bcc W(110)/cubic ZnS(110) junction | r2SCAN+rVV10 | shortest distance across 2.43 Å | interface dipole 1.01 eV
ZnSnF6(01-12)/trigonal SiO2(10-10) junction | r2SCAN+rVV10 | shortest distance across 1.60 Å
Fm-3m Rh(100) on P4/nmm SrTiN2(001) | r2SCAN+rVV10 (remark: this method failed a lab check: work of separation) | work of separation 1.89 J/m²
Ni2Si(100)/PtS(101) junction | r2SCAN+rVV10 (remark: this method failed a lab check: work of separation) | work of separation 2.30 J/m²
TaN(10-11) [P-62m]/Cu3TaS4(110) junction | r2SCAN+rVV10 | shortest distance across 2.03 Å | interface dipole 0.0200 eV
P4/nmm BiOBr(001) on Pm-3m PbTiO3(100), fit 2 | r2SCAN+rVV10 | work of separation 0.315 J/m² | shortest distance across 3.13 Å | interface dipole -0.124 eV
P4/mbm RbAlF4(100) on I-42d CuGaS2(101) | r2SCAN+rVV10 | work of separation 0.369 J/m² | shortest distance across 2.00 Å | interface dipole -1.45 eV
InAs(001) covered by TiAl | r2SCAN meta-GGA | interface energy 0.315 J/m²
PtSb(10-10)/CrSb(10-10) junction | r2SCAN+rVV10 | work of separation 2.06 J/m² | shortest distance across 2.76 Å | contact potential -0.392 eV
InP(001) covered by IrO2 | r2SCAN meta-GGA | interface energy -2.10 J/m²
CdHf on an a-ZrO2 substrate | r2SCAN with HSE06 band edges (remark: a learned potential made the glass; doubtful) | hole barrier 4.17 eV
Fm-3m LaSb(100) on Fm-3m LaTe(100) | r2SCAN+rVV10 | work of separation 1.38 J/m² | shortest distance across 3.19 Å | contact potential 1.00 eV
BaZnO2 in P3121 | HSE06 with spin-orbit coupling where it matters, averaged at 300 K, over all directions | mean hole mass in HSE06 4.13 mₑ
Ta2C(10-10)/Ca4Bi2O(001) interface | r2SCAN+rVV10 with HSE06 band edges (remark: this method failed a lab check: a barrier's change between two metals on one substrate) | electron barrier 0.875 eV | hole barrier 0.0476 eV
MoSi2N4 on SnS | HSE06 with r2SCAN's spin-orbit shift | computed lower sheet's gap 2.13 eV | computed upper sheet's gap 2.40 eV
InAlTe3 in Cc | HSE06 hybrid DFT | least vertical distance from the electrons' band to the next, near its edge, in HSE06, up to 5 eV 0.18 eV
Sc2O3(100)/NaTlO2(10-14) junction | r2SCAN+rVV10 | work of separation 1.28 J/m² | shortest distance across 2.00 Å | interface dipole 0.175 eV
Pm-3m LuMg(110) on Pm-3m HfRu(110) | r2SCAN+rVV10 | work of separation 3.23 J/m² | shortest distance across 2.82 Å | contact potential -0.583 eV
WSSe on PtSTe | r2SCAN+rVV10 | binding energy 16.0 meV/Å² | spacing 3.74 Å | interface dipole -0.00341 eV
ZnGa2Se4(100) on a Si(100) substrate | r2SCAN+rVV10 with HSE06 band edges | valence offset (film less substrate) -0.568 eV | conduction offset (film less substrate) 0.745 eV
SrCuSF in P4/nmm | r2SCAN+rVV10 | volume 16.5 Å³/atom; vs measured: volume = 16.94 Å³/atom (diffraction)
Nb(110)/rhombohedral MoS2(0001) junction | r2SCAN+rVV10 (remark: this method failed a lab check: work of separation) | work of separation 1.79 J/m²
vertical Bi2Se3/CdPSe3 heterostructure of monolayers | r2SCAN+rVV10 | binding energy 13.2 meV/Å² | spacing 3.48 Å
Sr2NI(10-14) on an InP(110) substrate | r2SCAN+rVV10 with HSE06 band edges | valence offset (film less substrate) -0.267 eV | conduction offset (film less substrate) 1.15 eV
Au(111) on Ga2O3(100) (β-gallia structure) | r2SCAN+rVV10 (remark: this method failed a lab check: a work of adhesion's change between two substrates) | work of separation 0.650 J/m² | work of adhesion (at most twice the metal's surface energy) 0.652 J/m² | contact angle 118 degrees
Rh3Ir5 in P4/mmm | r2SCAN meta-GGA | volume 14.0 Å³/atom
ZrN(100)/SrGa4(112) junction | r2SCAN+rVV10 | work of separation 1.68 J/m² | shortest distance across 2.83 Å | contact potential -1.67 eV
Cs2Mg3H8 in C2/m | r2SCAN+rVV10 | work of adhesion to Ag(001) by r2SCAN+rVV10 0.52 J/m² | energy of the interface with Ag(001) by r2SCAN+rVV10 1.02 J/m² | wetting ratio with Ag(001) by r2SCAN+rVV10 0.20
Pbam Pb3O4(100) on P-3m1 CaZn2As2(0001) | r2SCAN+rVV10 | work of separation 0.621 J/m² | shortest distance across 2.04 Å | interface dipole 0.0387 eV
P4/nmm Ba2OTe(001) on Fd-3m Si(100) | r2SCAN+rVV10 with HSE06 band edges | valence offset (film less substrate) -1.44 eV | conduction offset (film less substrate) -0.139 eV
TaB2(0001)/Sr3V2O8(0001) junction | r2SCAN+rVV10 (remark: this method failed a lab check: work of separation) | work of separation 0.972 J/m²
LaScO3(001)/SnO2(100) junction, fit 2 | r2SCAN+rVV10 | work of separation 2.47 J/m² | shortest distance across 2.03 Å | interface dipole -2.61 eV